r2SCAN meta-GGA gives orthorhombic BaZnF4 (barium zinc fluoride) in Cmc2_1, No. 36 (+0.5% uniaxial strain along [100]) a V/N of 15 Å3/atom. Measurements on unstrained BaZnF4 (Cmc21) find a volume of 14.79 Å³/atom (10 K, diffraction).

DFT (PBE) predicts that FeSi-type RuGe (+1% biaxial strain in the (111) plane) has a V/N of 15 Å3/atom.

MACE-MPA-0 (machine-learned potential) gives tetragonal Sb1 Te1 Th1 in P4/nmm, No. 129 (+1.5% biaxial strain in the (001) plane) a V/N of 30 Å3/atom.

PBE+U gives triclinic Ca2 Eu1 Ge3 O9 in P-1, No. 2 a V/N of 15 Å3/atom.

DFT (PBEsol) predicts that monoclinic ordered Ge0.5Si0.5O2 in P2_1/c, No. 14 (+0.75% uniaxial strain along [001]) has a V/N of 9 Å3/atom.

SevenNet-l3i5 (machine-learned potential) gives rutile-type nickel(II) fluoride a V/N of 11 Å3/atom. Experimentally, it has a volume of 11.12 Å³/atom (diffraction).

DFT-LDA predicts that TaMoSe4 in P2/m has a V/N of 20 Å3/atom.

DFT (PBE) gives LaBa3Ru2O9 in P63/mmc a V/N of 16 Å3/atom.

DFT-LDA gives monoclinic Mo3 Se5 Ta1 Te3 in Pm, No. 6 a V/N of 22 Å3/atom.

PET-OMat-S (machine-learned potential) predicts that Mn2AlBi in Pmn21 has a V/N of 17 Å3/atom.

PET-MAD-S 1.6 (machine-learned potential) gives trigonal ordered Cd0.5Zn0.5O in P3m1, No. 156 (-1.5% biaxial strain in the (0001) plane) a V/N of 14 Å3/atom.

SCAN gives rhombohedral ordered In0.5Al0.5P0.5As0.5 in R3m, No. 160 a V/N of 24 Å3/atom.

rSCAN predicts that δ-zirconium dihydride in Fm-3m, No. 225 has a V/N of 9 Å3/atom. Experimentally, ZrH2 (I4/mmm) has a volume of 9.09 Å³/atom (diffraction).

DFT (PBEsol) predicts that cubic Al1 Li2 Ti1 in Fm-3m, No. 225 has a V/N of 14 Å3/atom.

revPBE+D3(BJ) predicts that wurtzite ZnTe in P63mc has a V/N of 28 Å3/atom. Experiment gives it a volume of 27.59 Å³/atom (diffraction).

PET-OMat-S+D3(BJ) (machine-learned potential) predicts that orthorhombic perovskite cadmium metastannate (+1.5% uniaxial strain along [010]) has a V/N of 13 Å3/atom.

DFT (PBE) predicts that hexagonal HfN (hafnium mononitride) in P6_3/mmc, No. 194 (-3% biaxial strain in the (0001) plane) has a V/N of 11 Å3/atom. As measured, unstrained HfN (Fm-3m) has a volume of 11.53 Å³/atom (diffraction).

DFT-LDA gives Hf3Zr2N5 in R-3m a V/N of 11 Å3/atom.

LAK gives Sc2GaY2N5 in I4/mmm a V/N of 13 Å3/atom.

DFT (PBE) gives Al3Sb2As in P3m1 a V/N of 28 Å3/atom.

PET-OMat-S (machine-learned potential) predicts that gamma-brass (Cu5Zn8) (-1% biaxial strain in the (001) plane) has a V/N of 13 Å3/atom. In experiments on unstrained Cu5Zn8 (I-43m), the volume is 13.46 Å³/atom (diffraction).

DFT-LDA gives hexagonal CuSe (copper monoselenide) in P6_3mc, No. 186 a V/N of 19 Å3/atom. In the lab, CuSe (P63/mmc) shows a volume of 19.31 Å³/atom (diffraction).

GFN1-xTB (tight binding) predicts that cubic Ag6 Cl8 Mg1 in Fm-3m, No. 225 (+0.8% biaxial strain in the (110) plane) has a V/N of 22 Å3/atom.

DFT (PBEsol) gives monoclinic LiNbO3 (LN) in C2/m, No. 12 (at 12 GPa) a V/N of 10 Å3/atom. As measured, LiNbO3 (R3c) at ambient pressure has a volume of 10.62 Å³/atom (diffraction).

r2SCAN meta-GGA predicts that zinc-blende aluminium phosphide in F-43m, No. 216 (+2.25% biaxial strain in the (001) plane) has a V/N of 21 Å3/atom.

DFT (PBEsol) predicts that monoclinic Hf1 O6 Si1 Sn1 in P2, No. 3 has a V/N of 20 Å3/atom.

PBE+D3(BJ) predicts that monoclinic Al3 S1 Se2 in Cm, No. 8 has a V/N of 24 Å3/atom.

LAK gives cubic perovskite potassium niobium oxide (+2.25% biaxial strain in the (001) plane) a V/N of 14 Å3/atom. Experimentally, unstrained KNbO3 (P4mm) has a volume of 12.98 Å³/atom (diffraction).

GFN1-xTB (tight binding) gives rhombohedral ordered GaAs0.8Sb0.2 in R3m, No. 160 (-2.4% uniaxial strain along [0001]) a V/N of 25 Å3/atom.

DFT (PBEsol) predicts that orthorhombic Au3 Ga3 Hf2 in Amm2, No. 38 (-1.6% uniaxial strain along [001]) has a V/N of 17 Å3/atom.

PET-OMat-S (machine-learned potential) predicts that monoclinic Ag1 Mo7 in C2/m, No. 12 (-1% biaxial strain in the (001) plane) has a V/N of 16 Å3/atom.

WC predicts that BaCdF4 in R-3m has a V/N of 16 Å3/atom.